Simulation summary

Formula & Symmetry & Case & Functional & Result & measured \\
\hline
rhombohedral thallium mercury zinc fluoride (Tl$_{2}$HgZnF$_{6}$) & R$\bar{3}$ & - & HSE06 & theoretical minimum direct energy gap 4.55 eV & - \\
NiAs-type BaO & - & - & HSEsol & total magnetic moment per atom 0.00 μ_B/atom & - \\
hexagonal lithium beryllium aluminum oxide (LiBeAlO$_{3}$) & P6$_{3}$mc & - & r²SCAN & V/N 7.6 Å³/atom & - \\
NiRhCuSn & F-43m & - & r²SCAN & E$_{f}$ -0.20 eV per atom & - \\
hexagonal cesium sodium chloride (Cs$_{2}$NaCl$_{3}$) & P6$_{3}$/mmc & - & r²SCAN+rVV10 & theoretical minimum direct energy gap 4.94 eV & - \\
monoclinic titanium oxide (TiO$_{2}$) & C2/m & - & r²SCANh & theoretical band-gap energy 4.24 eV & TiO2 (anatase, I41/amd): band gap 3.3 eV (powder, UV-vis diffuse reflectance) \\
tetragonal potassium thallium tantalum telluride (K$_{2}$TlTaTe$_{4}$) & I$\bar{4}$2m & temperature: 300, carriers: holes, doping: 19 & r²SCAN's bands with HSE06's correction to the gap (with spin-orbit coupling) & theoretical E$_{g}$^SOC 1.84 eV & - \\
tetragonal cesium iron fluoride (CsFe$_{2}$F$_{5}$) & I4/mmm & - & r²SCAN+U & total magnetic moment per atom 0.00 μ_B/atom & - \\
orthorhombic copper cadmium selenide (Cu$_{2}$CdSe$_{6}$) & Pnnm & - & r²SCAN & total magnetic moment per atom 0.00 μ_B/atom & - \\
monoclinic B$_{3}$AsO$_{6}$ & C2 & - & GGA-PBE & E$_{f}$ -2.09 eV per atom & - \\
Ni7As & Fm-3m & - & GGA-PBE & total magnetic moment per atom 0.31 μ_B/atom & - \\
tetragonal intermetallic ScTi$_{4}$PdBi$_{2}$ & I4/mcm & - & GGA-PBE & mass per unit volume 7.99 g cm⁻³; energy above the convex hull of competing phases 163 meV per atom; cohesive energy 4.48 eV per atom; DOS at the Fermi level 1.38 per eV per atom & - \\